Calculated properties

* BaAu (Pnma, orthorhombic): anisotropic Eliashberg theory in PBEsol superconducting transition temperature from anisotropic Eliashberg theory 0.0 K
* ThAuSi (P-6m2, hexagonal): anisotropic Eliashberg theory in PBEsol superconducting transition temperature from anisotropic Eliashberg theory 7.8 K
* MgCu2-type BaPd₂: anisotropic Eliashberg theory in PBEsol superconducting transition temperature from anisotropic Eliashberg theory 0.0 K
* RaPdAs₂ (Cmcm, orthorhombic): anisotropic Eliashberg theory in PBEsol superconducting transition temperature from anisotropic Eliashberg theory 0.9 K
* ReBe2 (P63/mmc): anisotropic Eliashberg theory in PBEsol superconducting transition temperature from anisotropic Eliashberg theory 0.9 K
* Sc₃TlB (Pm-3m, cubic): anisotropic Eliashberg theory in PBEsol superconducting transition temperature from anisotropic Eliashberg theory 5.7 K
* BaZn₂ (P6/mmm, hexagonal): anisotropic Eliashberg theory in PBEsol superconducting transition temperature from anisotropic Eliashberg theory 1.3 K
* CaPtGa₂ (Cmcm, orthorhombic): anisotropic Eliashberg theory in PBEsol superconducting transition temperature from anisotropic Eliashberg theory 0.5 K
* AgAu₄ (I4/m, tetragonal): anisotropic Eliashberg theory in PBEsol superconducting transition temperature from anisotropic Eliashberg theory 0.0 K
* PdAu3 (I4/mmm): anisotropic Eliashberg theory in PBEsol superconducting transition temperature from anisotropic Eliashberg theory 0.0 K
* La4Ac (R-3m): anisotropic Eliashberg theory in PBEsol superconducting transition temperature from anisotropic Eliashberg theory 6.9 K
* Pd₂AgH₂ (P-3m1, trigonal): anisotropic Eliashberg theory in PBEsol superconducting transition temperature from anisotropic Eliashberg theory 0.2 K
* YPt₅Al₂ (I4/mmm, tetragonal): anisotropic Eliashberg theory in PBEsol superconducting transition temperature from anisotropic Eliashberg theory 0.0 K
* LaAlBr (P-3m1, trigonal): anisotropic Eliashberg theory in PBEsol superconducting transition temperature from anisotropic Eliashberg theory 0.0 K
* Th₂Al (I4/mcm, tetragonal): anisotropic Eliashberg theory in PBEsol superconducting transition temperature from anisotropic Eliashberg theory 1.3 K [measured: superconducting temperature 0.1 K (C16 (Al2Cu type))]
* BaPtAs (P6₃/mmc, hexagonal): anisotropic Eliashberg theory in PBEsol superconducting transition temperature from anisotropic Eliashberg theory 6.4 K
* Ca₂GaAlSi₂ (P3m1, trigonal): anisotropic Eliashberg theory in PBEsol superconducting transition temperature from anisotropic Eliashberg theory 8.3 K
* AcRuH3 (Pm-3m): anisotropic Eliashberg theory in PBEsol superconducting transition temperature from anisotropic Eliashberg theory 3.1 K
* antiperovskite Ca₃GeN: anisotropic Eliashberg theory in PBEsol superconducting transition temperature from anisotropic Eliashberg theory 0.5 K
* AcTc₄Sn₂ (Cmmm, orthorhombic): anisotropic Eliashberg theory in PBEsol superconducting transition temperature from anisotropic Eliashberg theory 0.0 K
* BaCu₂P₂ (I4/mmm, tetragonal): anisotropic Eliashberg theory in PBEsol superconducting transition temperature from anisotropic Eliashberg theory 1.2 K
* YRh₃B₂ (P6/mmm, hexagonal): anisotropic Eliashberg theory in PBEsol superconducting transition temperature from anisotropic Eliashberg theory 3.9 K
* LiNb₂B₂ (P4/mbm, tetragonal): anisotropic Eliashberg theory in PBEsol superconducting transition temperature from anisotropic Eliashberg theory 3.1 K
* AuPb2 (I4/mcm): anisotropic Eliashberg theory in PBEsol superconducting transition temperature from anisotropic Eliashberg theory 1.0 K [measured: superconducting temperature 3.15 K]
* Zr₃CdAl (Cmmm, orthorhombic): anisotropic Eliashberg theory in PBEsol superconducting transition temperature from anisotropic Eliashberg theory 1.9 K
* NaRa₇Pt (I4mm, tetragonal): anisotropic Eliashberg theory in PBEsol superconducting transition temperature from anisotropic Eliashberg theory 0.0 K
* Ac₂Rh₃Zn (R-3m, rhombohedral): anisotropic Eliashberg theory in PBEsol superconducting transition temperature from anisotropic Eliashberg theory 0.4 K
* ThGeSe (I4/mmm): anisotropic Eliashberg theory in PBEsol superconducting transition temperature from anisotropic Eliashberg theory 0.7 K
* Li2Zr2P3 (R-3m): anisotropic Eliashberg theory in PBEsol superconducting transition temperature from anisotropic Eliashberg theory 0.3 K
* Nb₂TcB₂ (P4/mbm, tetragonal): anisotropic Eliashberg theory in PBEsol superconducting transition temperature from anisotropic Eliashberg theory 2.3 K
* AgGa (R-3m, rhombohedral): anisotropic Eliashberg theory in PBEsol superconducting transition temperature from anisotropic Eliashberg theory 2.6 K
* Heusler LiPd₂Si: anisotropic Eliashberg theory in PBEsol superconducting transition temperature from anisotropic Eliashberg theory 1.1 K